First-principles data

Within DD-RSH-CAM, KSrBi (F-43m) is found to have a computed smallest direct gap of 1.647 eV.
Experiment gives unstrained ZnSe (F-43m) a band gap of 2.8 eV (0 K). zinc-blende ZnSe ((110) plane strained biaxially by +1%) was studied in PBEsol, where its computed smallest direct gap equals 1.117 eV.
CdB2GeO6 (R-3) was studied in PBEsol, where its computed smallest direct gap equals 3.800 eV.
ThNBr (thorium nitride bromide) (P4/nmm, #129) was studied in DD-PBE0, where its computed smallest direct gap equals 3.815 eV.
Within PBEsol, LaPO₃ (R3m, #160) is found to have a computed smallest direct gap of 3.531 eV.
Within M06-2X, ordered CsSnCl₂.₅I₀.₅ (Amm2, #38) ((001) plane strained biaxially by +1%) is found to have a computed smallest direct gap of 4.254 eV.
Measurements on unstrained RuGe (B20 cubic, P213) find a band gap of 0.15 eV (ceramic, electrical resistivity). Within B3PW91, B20 RuGe (P2₁3, #198) (uniaxially strained by -1% along [110]) (remark: doubtful) is found to have a computed smallest direct gap of 1.066 eV.
AlNbO₄ (aluminum niobate) (I4₁md, #109) was studied in B3PW91, where its computed smallest direct gap equals 3.944 eV.
Experiment gives unstrained InS (Pnnm) a smallest direct gap of 2.44 eV (single crystal, 300 K, optical measurements). InS (indium monosulfide) (R3m, #160) ((0001) plane strained biaxially by -1.2%) was studied in r²SCAN+D3(BJ), where its computed smallest direct gap equals 1.492 eV.
Ga2BP3 (P3m1) (-1.5% biaxial strain in the (0001) plane) was studied in TPSSh, where its computed smallest direct gap equals 1.742 eV.
Measurements on unstrained LiNbO3 (R3c) find a smallest direct gap of 4.12 eV (optical absorption). ferroelectric LiNbO3 (R3c) (-1% biaxial strain in the (11-20) plane) was studied in r2SCAN, where its computed smallest direct gap equals 4.046 eV.
Al₃P₂Sb (I4̄m2, #119) ((001) plane strained biaxially by +2%) was studied in PBEsol+D3, where its computed smallest direct gap equals 1.067 eV.
As₄O₂S₂TeSe (Cm, #8) was studied in DD-r²SCANH, where its computed smallest direct gap equals 1.693 eV.
stannite BeCu₂SnSe₄ (I4̄2m, #121) was studied in HSE06, where its computed smallest direct gap equals 0.708 eV.
Within DD-RSH-CAM, ordered Cs₀.₅K₀.₅NaTe (P4mm, #99) ((110) plane strained biaxially by -1.2%) is found to have a computed smallest direct gap of 3.583 eV.
LiSrBi (P4/nmm) was studied in DD-r²SCANH, where its computed smallest direct gap equals 1.359 eV.
ordered Bi₂AsSe₁.₅S₀.₅ (Cm, #8) was studied in HSE06, where its computed smallest direct gap equals 0.666 eV.
LiIn2NbO6 (R3) was studied in r²SCAN+D3(BJ)-ATM, where its computed smallest direct gap equals 3.576 eV.
Within RS-DDH, GaAl₂P₃ (Imm2, #44) ((001) plane strained biaxially by +1%) is found to have a computed smallest direct gap of 2.596 eV.
Within r2SCAN, K₂CdSiO₄ (I4̄, #82) is found to have a computed smallest direct gap of 3.728 eV.
K₂PtH₄ (I4/mmm, #139) was studied in LDA, where its computed smallest direct gap equals 2.574 eV.
Within PBEsol, BaPb₃S₄ (Cmmm, #65) (uniaxially strained by -1.6% along [010]) is found to have a computed smallest direct gap of 0.669 eV.
Within r²SCAN0, ScBiSe₃ (P2₁/m, #11) is found to have a computed smallest direct gap of 2.708 eV.
In experiments on Bi2GeO5 (orthorhombic, Cmc21), the optical gap is 3.35 eV (powder, nanostructure, from absorption edge near 370 nm, nanosheet microflowers, UV-vis diffuse reflectance). Within HSE06, Bi₂GeO₅ (Cmc2₁, #36) ((001) plane strained biaxially by +1%) is found to have a computed smallest direct gap of 3.865 eV.